Calculations on Hf2Mg2Sc3 (No. 65) with r²SCAN yield a calculated E_gap of 0.00 eV.

Calculations on CoIrNi4Rh2 (No. 10) with HSE yield a calculated E_gap of 0.00 eV.

With r2SCAN+rVV10, we obtain for BaCdCl6In2 (No. 148) a calculated E_gap of 3.34 eV.

With HSE, we obtain for Mg3O6Po (No. 148) a calculated E_gap of 3.17 eV.

Calculations on LaRuY (No. 189) with r²SCAN yield a calculated E_gap of 0.00 eV.

Calculations on Ba2LaFe3O8 (P4/mmm) with HSE yield a calculated E_gap of 2.21 eV.

With r²SCAN, we obtain for Mg3SrY2 (No. 123) a calculated E_gap of 0.00 eV.

With HSE, we obtain for AgOsCl6 (P42/m) a calculated E_gap of 1.67 eV.

Calculations on BrCl2OTa (No. 12) with HSE yield a calculated E_gap of 3.79 eV.

With HSE, we obtain for Mn2O24P6SnV3 (No. 1) a calculated E_gap of 1.68 eV.

Calculations on C12H36Br8N6O2Pd3 (No. 2) with HSE yield a calculated E_gap of 3.04 eV.

With HSE, we obtain for ClO4SeY (No. 12) a calculated E_gap of 4.62 eV.

Calculations on (NH4)2C4O4 (No. 14) with r2SCAN+rVV10 yield a calculated E_gap of 3.19 eV.

With HSE, we obtain for Ba2KO12Os3 (No. 166) a calculated E_gap of 0.00 eV.

With r²SCAN, we obtain for AgFrTl (No. 11) a calculated E_gap of 0.00 eV.

With HSE, we obtain for BaGa2Ge2O8 (No. 15) a calculated E_gap of 5.33 eV.

Calculations on KCu3P3O8F6 (C2/c) with r2SCAN+U yield a calculated E_gap of 2.52 eV.

Calculations on Au4GaZn (No. 36) with r²SCAN yield a calculated E_gap of 0.00 eV.

Calculations on MnNaScTe3 (No. 63) with HSE yield a calculated E_gap of 1.79 eV.

Calculations on C16H36Ag2N8O8 (No. 2) with HSE yield a calculated E_gap of 5.00 eV.

Calculations on GeSe4Sr2 (No. 11) with r2SCAN+rVV10 yield a calculated E_gap of 1.75 eV. Experimentally, GeSe4Sr2 (Ama2) has a band gap of 2.0 eV (optical).

With HSE, we obtain for Sc2HfVO6 (R3) a calculated E_gap of 2.92 eV.

With GW (G₀W₀@r2SCAN), we obtain for α-AlCaF5 (No. 15) a calculated E_gap of 12.40 eV.

With HSE, we obtain for AgBr5Pu (No. 15) a calculated E_gap of 1.27 eV.

Calculations on HNSr2 (No. 227) with HSE yield a calculated E_gap of 2.51 eV.

Calculations on Mg2Pd3Sb2 (No. 160) with r²SCAN yield a calculated E_gap of 0.00 eV.

Calculations on AuNbRu2 (No. 123) with HSE yield a calculated E_gap of 0.00 eV.

Calculations on Ag2F3O2 (No. 2) with HSE yield a calculated E_gap of 0.33 eV.

With r²SCAN, we obtain for IrNi2Ru (No. 8) a calculated E_gap of 0.00 eV.

Calculations on BiCl6NiRb (No. 149) with HSE yield a calculated E_gap of 4.06 eV.

With r²SCAN, we obtain for Ba2NpO6Zr (No. 12) a calculated E_gap of 1.76 eV.

Calculations on ZnTi4N2S (P-6m2) with HSE yield a calculated E_gap of 0.00 eV.